crystal & space group & theory & remark & average volume per atom [A^3/atom] & lab value \\
\hline
BiCa8SbTe4Br2 & C222, #21 & PBEsol & - & 30.8 & - \\
Pd8Pt & I4/mmm, #139 & EAM (force field) & - & 14.7 & - \\
AuRb3Br2 & Immm, #71 & HSE06 & - & 43.4 & - \\
Ti2Si & I4/mcm, #140 & r2SCAN & - & 15.4 & - \\
NiNa2KO2 & I4/mmm, #139 & r2SCAN & - & 16.1 & - \\
HgPdLa & P-62m, #189 & r²SCAN+D3(BJ)-ATM & - & 23.5 & - \\
HgAg2SeI2 & Cmc2_1, #36 & PET-OMat-S (machine-learned potential) & - & 34.6 & - \\
Sr2MgS2Br2 & I4/mmm & PBEsol & - & 26.3 & - \\
TiSrBa5O8 & Immm, #71 & HSE06 & - & 19.4 & - \\
NiSiP2 & P3m1 & r2SCAN & - & 16.7 & - \\
Co5Ta3 & Cmmm, #65 & r2SCAN & - & 12.9 & - \\
KCNSe & P2_1/c, #14 & HSE06 & - & 26.9 & - \\
CsC & Pnma, #62 & PBEsol & - & 29.9 & - \\
V16ON & Cmmm, #65 & HSE06 & - & 12.2 & - \\
Pd5Ag3Pt2Nb2 & Cm, #8 & HSE06 & - & 15.8 & - \\
GaAl4PAs4 & Imm2 & PBEsol & - & 22.3 & - \\
Bi2NiCoZr2 & P-4m2, #115 & HSE06 & - & 19.6 & - \\
ZrFePd4 & F-43m & r2SCAN & - & 16.4 & - \\
InAlPAs & Pmm2 & PBEsol & - & 24.1 & - \\
SnGaMg2Sr2 & P2_1/m, #11 & r2SCAN & - & 29.1 & - \\
Fe2PdMn2Co4 & C2/m & PBEsol & doubtful & 10.9 & - \\
FeGa4In & I4/mcm & vdW-DF2 & - & 21.1 & - \\
PtV8 & I4/mmm, #139 & PBEsol & - & 13.1 & - \\
Ni3PtPd8Tl4 & I4/mmm & SOGGA & - & 15.3 & - \\
ZrO2 & C2/m, #12 & r2SCAN & - & 14.9 & ZrO2 (P21/c): volume 11.72 Å³/atom (diffraction) \\
ZnSr2Sb2 & Cmc2_1, #36 & PET-MAD-S 1.6 (machine-learned potential) & - & 32.1 & - \\
Bi4Se3O4 & Amm2, #38 & SevenNet-l3i5 (machine-learned potential) & - & 20.1 & - \\
BaSrTi2O6 & R3m & N12 & - & 12.3 & - \\
Ga3NiIr2Ti3 & P-62m, #189 & LDA & - & 14.0 & - \\
Zr5Te4 & I4/m, #87 & PET-OMat-S (machine-learned potential) & - & 25.4 & volume 24.74 Å³/atom (293 K, diffraction) \\
In3La5 & I4/mcm, #140 & r2SCAN & - & 33.1 & - \\
Ba4SiGe7 & R3 & PET-OMAD-S (machine-learned potential) & - & 26.9 & - \\